Computed values

With PBE+D3(BJ), we obtain for InAlS3 in Cm (-1% uniaxial strain along [010]) an atomic volume of 20.6 A^3/atom.
Calculations on Pb5STe4 in No. 160 with MACE-MPA-0 (machine-learned potential) (remark: without LO-TO splitting) yield a highest-frequency Γ mode without LO–TO splitting of 173 cm-1.
With r²SCAN, we obtain for CaLaCr3O7 in P21 a largest on-site spin moment of 2.820 μ_B.
Calculations on CdZnSeTe in No. 156 (+1.6% strain applied along the [11-20] axis) with PBE+D3 yield a computed minimum vertical band gap of 0.618 eV.
With Stillinger-Weber (force field), we obtain for Cd4Te3Se in No. 215 an atomic volume of 32.3 A^3/atom.
With GGA-PBE, we obtain for W (tungsten) a K_0 of 305 GPa. In the lab, it shows a bulk modulus of 300 GPa (single crystal, from elastic constants).
With GGA-PBE, we obtain for RuNbO4 in Cmmm (+2.4% biaxial strain in the (001) plane, other dimensions held) a magnetic moment of 0.18 μB/atom.
With CHGNet 0.3.0 (machine-learned potential), we obtain for V2CN in No. 164 (-1% strain applied along the [0001] axis) an atomic volume of 8.8 A^3/atom.
With PBE0@PBE, we obtain for Ge2Si in No. 119 (+2% biaxial strain in (110), no Poisson relaxation) a computed minimum vertical band gap of 1.659 eV.
With revPBE, we obtain for B1 zinc telluride (remark: without LO-TO splitting) a highest-frequency Γ mode without LO–TO splitting of 77 cm-1. Experiment gives ZnTe (zinc blende, F-43m) a highest zone-centre phonon of 177 cm⁻¹ (single crystal, 300 K, off-resonance Raman).
With HSE06@PBE, we obtain for Ge3Si3N8 in No. 6 (+0.75% strain applied along the [100] axis) a computed E_gap of 4.82 eV.
With GGA-PBE, we obtain for RbKMg2F6 in P4/mmm (-0.8% biaxial strain in the (001) plane) a computed minimum vertical band gap of 7.078 eV.
With GGA-PBEsol, we obtain for Co3PtSi4 in No. 146 a length of lattice vector a of 6.349 angstrom, a lattice parameter c of 7.881 angstrom, a volumetric mass density of 8.769 g/cm³ and a ⟨d_NN⟩ of 2.342 angstrom.
With PBE+D3, we obtain for orthorhombic silicon disulfide (-0.75% strain applied along the [010] axis) a hole eff. mass (directional harmonic avg.) of 1.574 m₀, a strain energy of 0.035 meV/atom and a uniaxial stress (+ tensile, − compressive) of -0.060 GPa.
Calculations on AuInI4 in No. 12 (at a pressure of 4 GPa) with BLYP+D3 yield an atomic volume of 33.1 A^3/atom.
With GGA-PBE, we obtain for defect chalcopyrite cadmium gallium selenide an atomic volume of 27.2 A^3/atom. As measured, it has a volume of 25.28 Å³/atom (diffraction).